Q: What does DFT-HSE06 give for C19H13ClN2 [P-1, triclinic]?
A: The calculated direct band gap is 3.37 eV and the calculated fundamental gap including spin–orbit effects is 3.37 eV.

Task: estimate the DFT-HSE06 result for InCaCsBr6 [P312, trigonal].
Answer: calculated direct band gap 4.13 eV, calculated fundamental gap including spin–orbit effects 3.96 eV and calculated minimum direct band gap with spin-orbit coupling 3.96 eV

Task: estimate the r²SCAN+rVV10 result for C4H6F4O2 [P2_1/c, monoclinic].
Answer: calculated direct band gap 6.52 eV

Q: What does DFT-HSE06 give for NiSO4·H2O [C2/c, monoclinic]?
A: The calculated direct band gap is 5.66 eV.

Q: What does DFT-HSE06 give for BaYAuTeSe2 [Cmcm]?
A: The calculated direct band gap is 1.60 eV, the calculated fundamental gap including spin–orbit effects is 1.44 eV and the calculated minimum direct band gap with spin-orbit coupling is 1.50 eV.

Task: estimate the DFT-HSE06 result for VInMgO4 [P4_122, tetragonal].
Answer: calculated direct band gap 2.48 eV

Task: estimate the DFT-HSE06 result for PaKO2Se [P4mm, tetragonal].
Answer: calculated direct band gap 3.30 eV, calculated fundamental gap including spin–orbit effects 2.58 eV and calculated minimum direct band gap with spin-orbit coupling 3.08 eV

Task: estimate the DFT-HSE06 result for BiYCaSrO6 [P-1, triclinic].
Answer: calculated direct band gap 4.00 eV, calculated fundamental gap including spin–orbit effects 3.85 eV and calculated minimum direct band gap with spin-orbit coupling 4.03 eV

Task: estimate the DFT-r2SCAN result for AmCl3 [P63/m].
Answer: calculated direct band gap 0.39 eV and calculated fundamental gap including spin–orbit effects 0.24 eV

Q: What does DFT-HSE06 give for MnBa2TlCl8 [P-1, triclinic]?
A: The calculated direct band gap is 1.84 eV and the calculated fundamental gap including spin–orbit effects is 1.82 eV.

Task: estimate the DFT-HSE06 result for TiKS2 [R-3m, rhombohedral].
Answer: calculated direct band gap 1.97 eV

Task: estimate the DFT-HSE06 result for ZrY2Cs2S6 [C2/m, monoclinic].
Answer: calculated direct band gap 3.15 eV and calculated fundamental gap including spin–orbit effects 2.80 eV

Q: What does DFT-HSE06 give for Tl2TcCl2F4 [C2/m]?
A: The calculated direct band gap is 3.48 eV.

Task: estimate the DFT-HSE06 result for monoclinic RbH2PO4 [P2_1/m, monoclinic].
Answer: calculated direct band gap 7.23 eV and calculated fundamental gap including spin–orbit effects 7.07 eV

Task: estimate the DFT-HSE06 result for K2UGeS4 [P2/m].
Answer: calculated direct band gap 2.40 eV

Q: What does DFT-HSE06 give for VLiRb2O4 [Cmc2_1, orthorhombic]?
A: The calculated direct band gap is 5.68 eV and the calculated fundamental gap including spin–orbit effects is 5.63 eV.
Experiment gives it an optical gap of 3.8 eV (at an unstated temperature, by diffuse reflectance, on a polycrystalline sample).

Q: What does DFT-HSE06 give for AcCeLi2Te4 [P2/m, monoclinic]?
A: The calculated direct band gap is 1.76 eV.

Task: estimate the DFT-r2SCAN result for BaZnIrO5 [C2/c].
Answer: calculated direct band gap 0.53 eV and calculated fundamental gap including spin–orbit effects 0.30 eV

Q: What does r²SCAN+rVV10 give for C21H28Cl6O3 [P1, triclinic]?
A: The calculated direct band gap is 2.92 eV.

Task: estimate the DFT-r2SCAN result for ordered Na2Cd0.5Zn0.5Si2O6 [C2, monoclinic].
Answer: calculated direct band gap 4.21 eV

Q: What does DFT-HSE06 give for ZnCu2F8 [P4/mcc, tetragonal]?
A: The calculated direct band gap is 3.57 eV and the calculated fundamental gap including spin–orbit effects is 3.50 eV.

Task: estimate the DFT-HSE06 result for RuCa6O8 [Fm-3m, cubic].
Answer: calculated direct band gap 2.15 eV

Task: estimate the DFT-HSE06 result for PbKFr2F6 [Fm-3m, cubic].
Answer: calculated direct band gap 1.54 eV and calculated fundamental gap including spin–orbit effects 1.40 eV

Task: estimate the DFT-HSE06 result for Mo3BaO10 [P2_1/c, monoclinic].
Answer: calculated direct band gap 3.81 eV and calculated fundamental gap including spin–orbit effects 3.77 eV